Calculated properties

Calculations on KI [P6_3/mmc] with MACE-MPA-0 (machine-learned potential) yield a cell volume per atom of 47.0 A^3/atom. Measurements on KI (Fm-3m) find a volume of 43.78 Å³/atom (diffraction). With DFT-r2SCAN, we obtain for PtPdNi2Ge4 [Pm] (-2% isotropic strain within the (001) plane) a cell volume per atom of 14.6 A^3/atom. With PET-OMat-S (machine-learned potential), we obtain for CoNiSi2 [P21] a cell volume per atom of 11.1 A^3/atom. With PET-OMAD-S (machine-learned potential), we obtain for WO3 [Pm-3m] (+1.6% biaxial strain in the (111) plane) a cell volume per atom of 14.0 A^3/atom. In the lab, unstrained WO3 (P21/c) shows a volume of 13.24 Å³/atom (diffraction). Calculations on CoNiSi4 [I41/amd] (+0.8% uniaxial strain along [110]) with DFT-PBE yield a cell volume per atom of 13.0 A^3/atom. Calculations on SnAl2HfO6 [P4/mmm] (at 4 GPa) with AM05 yield a cell volume per atom of 9.8 A^3/atom. Calculations on Ta2TiVC4 [C2/m] (+2.4% uniaxial strain along [010]) with DFT-PBEsol yield a cell volume per atom of 10.3 A^3/atom. With DFT-PBEsol, we obtain for Nb2O5 [Pmm2] a cell volume per atom of 12.3 A^3/atom. Experimentally, Nb2O5 (C2/c) has a volume of 11.91 Å³/atom (diffraction). With MACE-MPA-0 (machine-learned potential), we obtain for AuScSeTe [P3m1] (at p = 2 GPa) a cell volume per atom of 28.3 A^3/atom. Calculations on ordered Sn0.25Si0.25Ge0.5 [R3m] with GFN1-xTB (tight binding) yield a cell volume per atom of 25.3 A^3/atom. With DFT-PBEsol, we obtain for L1₂-ordered Pt3Ag a cell volume per atom of 15.3 A^3/atom. Experiment gives Pt3Ag (Pm-3m) a volume of 14.83 Å³/atom (diffraction). Calculations on 6H-SiC [P63mc] with PBE+D3(BJ) yield a cell volume per atom of 10.3 A^3/atom. When it is measured, the volume is 10.36 Å³/atom (6-layer polytype, diffraction). With DFT (LDA), we obtain for Ga2AlN3 [Immm] (under uniaxial strain of +1% in the [001] direction) a cell volume per atom of 8.9 A^3/atom. Calculations on YAlSe3 [R3c] with MACE-MPA-0 (machine-learned potential) yield a cell volume per atom of 24.8 A^3/atom. Calculations on ordered Ga0.875Al0.125P0.375As0.625 [Pm] (+2% isotropic strain within the (001) plane) with GFN1-xTB (tight binding) yield a cell volume per atom of 23.8 A^3/atom. With PET-OMat-S (machine-learned potential), we obtain for Fe2Co5 [I4/mmm] a cell volume per atom of 11.1 A^3/atom. With PBE+U, we obtain for BaSr3V2O9 [P63/mmc] a cell volume per atom of 15.9 A^3/atom. With SevenNet-0 (machine-learned potential), we obtain for ordered RbBa1.5Sr1.5 [R3m] a cell volume per atom of 63.5 A^3/atom. Calculations on C [Fd-3m] with DFT-r2SCAN yield a cell volume per atom of 5.7 A^3/atom. As measured, it has a volume of 5.67 Å³/atom (293 K, diffraction). With bond-order (force field), we obtain for ordered Cd0.5Zn0.5Te [P3m1] (under uniaxial strain of -1% in the [11-20] direction) a cell volume per atom of 30.6 A^3/atom. Calculations on TaVO5 [I4mm] with DFT-PBEsol yield a cell volume per atom of 17.0 A^3/atom. Measurements on TaVO5 (Pnma) find a volume of 16.19 Å³/atom (diffraction). With DFT-PBEsol, we obtain for Ba2SbNbO6 [P4/mmm] a cell volume per atom of 14.8 A^3/atom. Calculations on gamma''-NbNi3 [I4/mmm] with DFT-r2SCAN yield a cell volume per atom of 12.1 A^3/atom. Measurements on it find a volume of 12.14 Å³/atom (diffraction). With DFT-PBE, we obtain for MgNiO2 [Fd-3m] a cell volume per atom of 9.5 A^3/atom.